| crystal | space group | measured | theory | remark | result |
|---|---|---|---|---|---|
| Na2CdGe2S6 | Cc | volume = 23.99 Å³/atom (296 K, diffraction) | HSEsol | - | volume 23.8 Å³/atom |
| orthorhombic PdSe2 | Pbca | band gap = 0.4 eV (powder, resistivity) | B3LYP | it relaxed far from the starting structure | calculated electronic band gap 2.36 eV |
| Co3O4 | Fd-3m | volume = 9.43 Å³/atom (301 K, diffraction) | LAK | - | volume 9.7 Å³/atom |
| ilmenite-type cobalt titanate | - | band gap = 2.28 eV | hybrid DFT (HSE06) | - | calculated electronic band gap 3.75 eV |
| cubic barium zinc tungstate (Ba₂ZnWO₆) | Fm3̄m, No. 225 | a = 8.118 Å (diffraction) | PBE+U | - | a-axis length 8.203 angstrom |
| orthorhombic potassium triniobate (KNb₃O₈) | Cmcm, No. 63 | a = 3.799, b = 21.16, c = 8.903 Å (diffraction, on the paper's own axes) | r²SCAN+D3 | - | a-axis length 3.791 angstrom; unit-cell edge length b 21.195 angstrom; unit-cell parameter c 8.913 angstrom |
| rock-salt LaP | Fm-3m | a = 6.01 Å (rock-salt) | vdW-DF3-opt2 | - | a-axis length 6.013 angstrom |
| Re2Al | I4/mmm | a = 2.98, c = 9.58 Å (powder) | rev-vdW-DF2 | - | a-axis length 2.986 angstrom; unit-cell parameter c 9.622 angstrom |